hexagonal WC; PBEsol; bulk modulus B0 410 GPa; vs experiment: bulk modulus = 384 GPa (multi-anvil XRD equation of state)
Sc₂AlN₃ (I4/mmm, tetragonal); PET-OMAD-S (machine-learned potential); bulk modulus B0 208 GPa
YGa2 (P6/mmm); PET-OMat-S (machine-learned potential); bulk modulus B0 67 GPa
AgCl (P63mc); PBEsol; bulk modulus B0 39 GPa; vs experiment: AgCl (Fm-3m): bulk modulus = 44 GPa (adiabatic)
Zn4Te3Se (P-43m); PET-OMAD-S (machine-learned potential); bulk modulus B0 51 GPa
Ti₂MoRu (P4/mmm, tetragonal); r2SCAN; bulk modulus B0 204 GPa
BeZnSeTe (R3m, rhombohedral), uniaxially strained by +2% along [0001]; PBEsol; bulk modulus B0 60 GPa
B₃N₂P (Imm2, orthorhombic); PBEsol; bulk modulus B0 272 GPa
RuCu (P-6m2); PBEsol; bulk modulus B0 243 GPa
WIr2Al (P4/mmm); PBEsol; bulk modulus B0 297 GPa
ordered MoSb₀.₅P₀.₅ (P-6m2, hexagonal); r2SCAN; bulk modulus B0 185 GPa
ZrTaGe2 (P4/mmm); PBEsol; bulk modulus B0 141 GPa
Pb₂NH (R-3m, rhombohedral); PBEsol; bulk modulus B0 58 GPa
AlBPSb (P3m1, trigonal), uniaxially strained by +1.6% along [0001]; PBEsol; bulk modulus B0 86 GPa
ordered Cd₀.₅Zn₀.₅Se (R3m, rhombohedral); PET-OMAD-S (machine-learned potential); bulk modulus B0 55 GPa
wurtzite ZnTe (P6₃mc, hexagonal), pressure: 4.5 GPa; PET-OMAD-S (machine-learned potential); bulk modulus B0 70 GPa; vs experiment: ZnTe (zincblende, F-43m) at ambient pressure: bulk modulus = 51 GPa